DFT results

Calculations on LaGe2NbO8 [I-4] with HSE06 yield a theoretical E$_{gap}$ of 4.21 eV. With HSE06, we obtain for Co$_4$Si [I4/m] a theoretical E$_{gap}$ of 0.00 eV. Calculations on SrZrO3 [Pnma] (+2.25% shear strain between [010] and [100]) with HISS yield a theoretical E$_{gap}$ of 6.11 eV. With HSE06+D3(BJ), we obtain for SiO$_2$ [P-3m1] a theoretical E$_{gap}$ of 8.63 eV. When SiO2 (amorphous, fused silica) is measured, the band gap is 9.0 eV (298 K). With HISS+SOC, we obtain for GaAl$_3$N$_3$P [P3m1] a theoretical E$_{gap}$ of 0.00 eV. Calculations on Ca4Bi2O [I4/mmm] with HISS+SOC yield a theoretical E$_{gap}$ of 1.14 eV. With HSE06, we obtain for Ba3Hf2ZrO9 [Cmmm] a theoretical E$_{gap}$ of 5.00 eV. Calculations on LaAgCdP$_2$ [P3m1] with LDA yield a theoretical E$_{gap}$ of 0.50 eV. With HSE06, we obtain for InGa$_2$Al$_2$N$_5$ [Imm2] a theoretical E$_{gap}$ of 2.70 eV. With HSE06, we obtain for GaAl2Sb3 [Pmn21] a theoretical E$_{gap}$ of 1.56 eV. With AM05, we obtain for Hf$_2$TaNb$_3$N$_6$ [R32] a theoretical E$_{gap}$ of 0.00 eV. With DD-PBE0, we obtain for InAl2PAs2 [P3m1] (-1% uniaxial strain along [0001]) a theoretical E$_{gap}$ of 1.50 eV. With r²SCAN, we obtain for TiMoGeC3 [P3m1] (+1.6% biaxial strain in the (0001) plane, other dimensions held) a theoretical E$_{gap}$ of 0.00 eV. With WC, we obtain for wurtzite-stannite Cu$_2$CdSiS$_4$ (-1.5% strain applied along the [010] axis) a theoretical E$_{gap}$ of 1.21 eV. When unstrained Cu2CdSiS4 (Pmn21) is measured, the band gap is 2.52 eV (powder, UV/Vis/NIR diffuse reflectance). Calculations on ZnScSe$_2$ [R-3m] with HISS yield a theoretical E$_{gap}$ of 0.00 eV. Calculations on CsCuS [Cmcm] (+1.2% strain applied along the [010] axis) with HSE06 yield a theoretical E$_{gap}$ of 2.69 eV. Calculations on SnSi3 [Pmn21] (on the lattice of GeSi3) with mTASK yield a theoretical E$_{gap}$ of 0.43 eV. Calculations on MgIn2SnN4 [I-42m] with HSE12s yield a theoretical E$_{gap}$ of 1.53 eV. With HSE06, we obtain for HgTe [P6$_3$/mmc] (constrained to the PbTe lattice) a theoretical E$_{gap}$ of 0.00 eV. Measurements on unstrained HgTe (F-43m) find a band gap of 0 eV (a semimetal, at an unstated temperature). With HSE06, we obtain for CuGaSSe [I2$_1$2$_1$2$_1$] a theoretical E$_{gap}$ of 1.74 eV. In experiments on CuGaSSe (I-42d), the optical gap is 1.92 eV (temperature not clearly stated, probably 77 K, absorption). With HSE06, we obtain for ZrCuSn [P-6m2] a theoretical E$_{gap}$ of 0.00 eV. With HSE06+D3(BJ), we obtain for GeGaSbS [P3m1] a theoretical E$_{gap}$ of 0.74 eV. Calculations on ordered Ga$_{0.25}$Sc$_{0.75}$N [R-3m] with r²SCAN yield a theoretical E$_{gap}$ of 0.90 eV. With DD-r2SCANH, we obtain for Zn$_2$SnSiP$_4$ [I-4] a theoretical E$_{gap}$ of 2.05 eV. With TPSSh, we obtain for CO$_2$ [P4$_2$/mnm] (under an applied pressure of 4 GPa) a theoretical E$_{gap}$ of 8.05 eV. Calculations on WMoS$_3$Se [P3m1] (under an applied pressure of 2 GPa) with LDA yield a theoretical E$_{gap}$ of 0.54 eV. With N12-SX, we obtain for SnSe [Cmc21] a theoretical E$_{gap}$ of 0.99 eV. When SnSe (orthorhombic, Pnma) is measured, the band gap is 0.9 eV. Calculations on HfZr2Ru3Fe3Si3 [Imm2] with HISS yield a theoretical E$_{gap}$ of 2.17 eV. With HSE06, we obtain for LaY$_5$Sc$_2$O$_{12}$ [P1] a theoretical E$_{gap}$ of 6.00 eV. With HISS, we obtain for RuWO$_4$ [I4$_1$md] a theoretical E$_{gap}$ of 1.58 eV. With DD-r2SCANH, we obtain for InGaTe$_3$ [Cmc2$_1$] a theoretical E$_{gap}$ of 1.20 eV. Calculations on ZnAl4P4S [R3m] with r²SCAN yield a theoretical E$_{gap}$ of 1.93 eV.